{"compound": "AlTiTaN₄", "space_group": "Pnma", "method": "r²SCAN", "computed band gap [eV]": 0.00}
{"compound": "LaScCo₂C₂", "space_group": "P-4m2", "method": "PBEsol", "computed band gap [eV]": 0.00}
{"compound": "NaHg₂O₂", "space_group": "P-1", "method": "HSE06", "computed band gap [eV]": 2.09}
{"compound": "AgTiNbO₅", "space_group": "P-1", "method": "r²SCAN", "computed band gap [eV]": 2.40}
{"compound": "PtTi2O6", "space_group": "P2/m", "method": "r²SCAN", "computed band gap [eV]": 0.87}
{"compound": "Pd₁₂Ag₆Hg₁₄Cd₁₅S₁₀", "space_group": "P-4m2", "method": "r²SCAN+rVV10", "computed band gap [eV]": 0.00}
{"compound": "NaTaO2", "space_group": "P63/mmc", "method": "HSE06", "computed band gap [eV]": 2.35}
{"compound": "RbSnAs", "space_group": "P6₃mc", "method": "HSE06 with spin-orbit coupling", "computed band gap [eV]": 0.62}
{"compound": "FePb₂Sb", "space_group": "P-1", "method": "r²SCAN+rVV10", "computed band gap [eV]": 0.00}
{"compound": "AgGaO₂", "space_group": "I-42d", "method": "r²SCAN", "computed band gap [eV]": 0.45, "expt.": "AgGaO2 (R-3m): optical gap = 2.4 eV (powder, optical onset)"}
{"compound": "Mn₄Rh₂IrGa", "space_group": "I-4m2", "method": "r²SCAN", "computed band gap [eV]": 0.00}
{"compound": "AlSiCN", "space_group": "Pna2₁", "method": "HSE06", "computed band gap [eV]": 4.60}
{"compound": "Zn₃MoO₆", "space_group": "P2", "method": "r²SCAN", "computed band gap [eV]": 1.40}
{"compound": "Ga₅RuO₄", "space_group": "P2₁/c", "method": "r²SCAN", "computed band gap [eV]": 0.00}
{"compound": "NdMgTe₃", "space_group": "Pbcm", "system": "spin-unpolarized", "method": "r²SCAN+rVV10", "remark": "4f levels left out", "computed band gap [eV]": 0.00}
{"compound": "Fe₃TiO₅F₃", "space_group": "Pm", "method": "r²SCAN+U", "computed band gap [eV]": 2.05}
{"compound": "FrBiPo₂", "space_group": "R-3m", "method": "HSE06", "computed band gap [eV]": 0.82}
{"compound": "Na₃RuO₄", "space_group": "P2/c", "method": "HSE06", "computed band gap [eV]": 2.86}
{"compound": "ZnAlPO", "space_group": "P1", "method": "r²SCAN+rVV10", "computed band gap [eV]": 0.52}
{"compound": "ZnGaAlAs₂S", "space_group": "Imm2", "method": "HSE06", "computed band gap [eV]": 1.27}
{"compound": "MgMn₂MoO₆", "space_group": "Pna2₁", "method": "r²SCAN+U", "computed band gap [eV]": 1.51}
{"compound": "Cd₂InSbTe₂", "space_group": "Imm2", "method": "HSE06 with spin-orbit coupling", "computed band gap [eV]": 0.78}
{"compound": "Rh₂NbSn", "space_group": "I4/mmm", "method": "r²SCAN", "computed band gap [eV]": 0.00}
{"compound": "AgAuRu₂Se₅", "space_group": "R3m", "method": "r²SCAN+rVV10", "computed band gap [eV]": 0.00}